First-principles data

We ran GGA-PBEsol on SnSiO4 (Cmmm, #65) (biaxially strained by +1% in the (001) plane (tetragonal {001})) and found that its lattice constant a is 6.338 Å, its lattice constant b is 6.501 Å and its lattice constant c is 2.938 Å.

We ran GGA-PBEsol on Ti4GaAlC2 (P-6m2) and found that its lattice constant a is 3.041 Å and its lattice constant c is 13.47 Å.

We ran GGA-PBE on FePt2Ni (P4/mmm, #123) and found that its lattice constant a is 3.866 Å and its lattice constant c is 3.678 Å. Measurements on FePt2Ni (P4/mmm) find a = 3.871, c = 3.635 Å (ferronickelplatinum).

We ran GGA-PBE on Sb substituting for Sn in WSn2 (P6222) (5.56% Sb) and found that its lattice constant a is 5.250 Å, its lattice constant c is 7.551 Å, its mean distance from the doped site to its 10 nearest neighbours is 2.989 Å and its change in volume per atom is 0.507 %.

We ran GGA-PBEsol on the point defect N_{O} (site 2 of 2) in ScGa2AlO6 (R3, #146) (8.33% N doping) and found that its lattice constant a is 5.057 Å, its lattice constant c is 13.48 Å, its mean distance from the doped site to its 4 nearest neighbours is 2.030 Å and its change in volume per atom is 1.216 %.

When GeSiO4 (Cmmm, #65) is calculated with GGA-PBE, the lattice constant a is 6.144 Å, the lattice constant b is 6.207 Å, the lattice constant c is 2.809 Å, the density is 5.106 g/cm³, the mean distance to the nearest neighbour is 1.829 Å and the shortest distance between two atoms is 1.815 Å.

We ran r2SCAN+D3(BJ) on the point defect Sb_{S} (site 5 of 7) in W3NbS7Se (P3m1, #156) (4.76% Sb doping) and found that its lattice constant a is 3.236 Å, its lattice constant c is 24.87 Å, its mean distance from the doped site to its 3 nearest neighbours is 2.767 Å and its change in volume per atom is 1.166 %.

We ran GGA-PBEsol on In4PSb3 (Cm, #8) and found that its lattice constant a is 14.91 Å, its lattice constant b is 4.494 Å, its lattice constant c is 7.792 Å, its density is 5.528 g/cm³, its mean distance to the nearest neighbour is 2.685 Å and its β of the conventional cell is 100.1 °.

When Y2Sc2AlN5 (Cm) is calculated with GGA-PBEsol, the lattice constant a is 10.12 Å, the lattice constant b is 4.618 Å, the lattice constant c is 7.166 Å, the density is 5.006 g/cm³, the mean distance to the nearest neighbour is 2.149 Å and the β of the conventional cell is 133.7 °.

We ran r2SCAN+D3(BJ) on the point defect Br_{Te} (site 2 of 3) in Pt4Te7S (P3, #143) (substituted fraction x = 1/21) and found that its lattice constant a is 7.942 Å, its lattice constant c is 5.311 Å, its mean distance from the doped site to its 3 nearest neighbours is 2.747 Å and its change in volume per atom is 0.182 %.

We ran GGA-PBEsol on Nb2WVO8 (Cmm2) (remark: not the ground state) and found that its lattice constant a is 6.729 Å, its lattice constant b is 6.820 Å and its lattice constant c is 5.778 Å.

When Ti2GeSiO8 (C2) is calculated with r2SCAN meta-GGA, the lattice constant a is 7.835 Å, the lattice constant b is 7.930 Å and the lattice constant c is 7.799 Å.

We ran GGA-PBE on Gd3AlC (Pm-3m, #221) and found that its lattice constant a is 4.938 Å, its density is 7.044 g/cm³, its mean distance to the nearest neighbour is 2.674 Å and its mean distance from Gd to its 2 nearest neighbours is 2.469 Å.

We ran GGA-PBEsol on TaSiAs (P4/nmm) and found that its lattice constant a is 3.482 Å, its lattice constant c is 7.858 Å, its density is 9.901 g/cm³, its mean distance to the nearest neighbour is 2.598 Å and its shortest distance between two atoms is 2.462 Å. In experiments on it, a = 3.499, c = 7.857 Å (diffraction).

When LaYO3 (P1, #1) is calculated with GGA-PBE, the lattice constant a is 3.634 Å, the lattice constant b is 7.494 Å and the lattice constant c is 8.919 Å.

We ran r2SCAN+D3(BJ) on the point defect P_{S} (site 3 of 4) in WMoS4 (P-3m1, #164) (substituted fraction x = 1/32) and found that its lattice constant a is 3.176 Å, its lattice constant c is 24.53 Å, its mean distance from the doped site to its 3 nearest neighbours is 2.407 Å and its change in volume per atom is -0.441 %.